Calculated properties

According to PET-OMat-S (machine-learned potential), trigonal InAlPSb (P3m1, #156) has a Hill-averaged shear modulus GH of 20.95 GPa, an E_Hill of 54.93 GPa, an elastic tensor component C11 of 70.62 GPa, an elastic tensor component C12 of 31.68 GPa, an elastic tensor component C13 of 33.95 GPa and an elastic tensor component C33 of 102.1 GPa.
At the DFT-PBEsol level, tetragonal Sr2RuTaO6 (P4/mmm, #123) (+1.6% biaxial strain in the (001) plane, other dimensions held) shows a magnetization M of 0.1 μ_B/atom.
According to DFT-PBEsol, a 2D sheet of WSe2 (remark: without LO-TO splitting) has a highest Γ-point phonon frequency of 309 cm-1.
According to DFT-PBEsol, rhombohedral Al2SbAs (R3m, #160) has a calculated lowest direct bandgap of 0.466 eV.
At the DFT-PBE level, TaMo (Cmmm) shows a mean atomic volume of 17 Å³ per atom.
According to GW (G0W0@PBE), tetragonal KLiSe (P4/nmm, #129) (+1.6% uniaxial strain along [100], other dimensions held) has a calculated band gap Eg of 4.2 eV.
According to revTPSS, tetragonal LiBr2F (P4/mmm, #123) (remark: doubtful) has a lowest zone-centre optic mode frequency (negative when imaginary) of -763.6 cm-1.
According to DFT-PBEsol, trigonal AlBNAs (P3m1, #156) has an enthalpy of formation of -0.6 eV per atom.
At the AM05 level, orthorhombic In2Ga2AlN5 (C2221, #20) (-1% uniaxial strain along [010]) shows an average electron effective mass of 0.11 mₑ.
According to rSCAN, B2NP (Cmm2) has a directionally averaged hole effective mass (harmonic mean) of 0.479 mₑ.
At the DFT (LDA) level, PbSnBi2 (R3m) shows a calculated band gap Eg of 0.0 eV.
According to DFT-PBE, tetragonal Sr2TiPbO6 (P4/mmm, #123) (remark: without LO-TO splitting) has a highest Γ-point phonon frequency of 729 cm-1.
According to DFT-PBEsol, orthorhombic WVO4 (Cmmm, #65) (-2% uniaxial strain along [100]) has a mean atomic volume of 10 Å³ per atom.
At the optB88-vdW level, tetragonal HfSnO4 (P-4m2, #115) shows a lowest zone-centre optic mode frequency (negative when imaginary) of 77.43 cm-1.
At the GFN1-xTB (tight binding) level, rhombohedral Co2Ni3Si10 (R-3m, #166) (+1.6% biaxial strain in the (0001) plane) shows a mean atomic volume of 15 Å³ per atom.
According to DFT-PBEsol, a sheet of W2MoS3Se3 (+2% biaxial strain in its plane) has a calculated lowest direct bandgap of 1.426 eV.
According to DFT-PBEsol, orthorhombic ZrSnSi2O8 (Immm, #71) (-3% biaxial strain in the (001) plane) has a mean atomic volume of 10 Å³ per atom.
According to DFT-PBE, zinc-blende SiGe has a calculated lowest direct bandgap of 1.306 eV.
At the DFT-PBE level, La2HfN2Se2 (P-6m2) (remark: doubtful: the gap is so narrow that the bands may be crossed or inverted) shows a calculated lowest direct bandgap of 0.048 eV.
According to DFT-PBEsol, GeSiO4 (Cmmm) (+2% uniaxial strain along [100]) has an average electron effective mass of 0.32 mₑ.
According to DFT-PBE, rhombohedral ZrTi2Cr2N5 (R3m, #160) (+2% uniaxial strain along [0001]) has a magnetization M of 0.4 μ_B/atom.
At the PET-OMat-S (machine-learned potential) level, tetragonal Sr2CuO4 (I4/mmm, #139) (-1.5% uniaxial strain along [001]) shows a mean atomic volume of 13 Å³ per atom.
At the DFT (LDA) level, AuCu3-type YIn3 (Pm-3m, #221) shows a mean atomic volume of 23 Å³ per atom. When YIn3 (Pm-3m) is measured, the volume is 24.33 Å³/atom (diffraction).
According to DFT-PBEsol, monoclinic CoAu2AgSn4 (P2/m, #10) has a mean atomic volume of 21 Å³ per atom.
At the DFT-PBE level, hexagonal AgHgIn6 (P-6m2, #187) shows a mean atomic volume of 26 Å³ per atom.
At the DFT-r2SCAN level, monoclinic Sc7AlN8 (C2/m, #12) (remark: doubtful: it includes the strain energy of another functional's geometry) shows an enthalpy of formation of -2.1 eV per atom.
According to DFT-r2SCAN, cubic Cs2KScI6 (Fm-3m, #225) has a mean atomic volume of 48 Å³ per atom.
At the MACE-MPA-0 (machine-learned potential) level, trigonal Fe3Ir4Ni2Si3 (P-3m1, #164) (remark: without LO-TO splitting) shows a highest Γ-point phonon frequency of 359 cm-1.
At the revPBE level, Nb4C3Ge (P63/mmc) shows a density of states N(E) averaged over approximately EF ± 0.4 eV of 0.406 states/eV per atom.
According to DFT-HSE06, cubic NaH (Fm-3m, #225) has a calculated lowest direct bandgap of 5.824 eV.
According to PBE0@PBE, γ-GaSe (R3m) (-1% biaxial strain in the (0001) plane) (remark: doubtful: the step to a band edge, which was taken from another method's bands, may not hold here) has a calculated band gap Eg of 2.3 eV. When unstrained GaSe (R3m) is measured, the band gap is 2.1 eV (Photoluminescence).
According to WC, BiAlO3 (Pmm2) (remark: doubtful) has a density of states N(E) averaged over approximately EF ± 0.2 eV of 0.248 states/eV per atom.